FeSc2S4 (Fd-3m): calculated and measured properties

Static dielectric constant. Measurements give 10 (polycrystal, oscillator fit to far-infrared reflectivity scaled to THz data). Calculations give 17.2 with r2SCAN+U and PBEsol+U.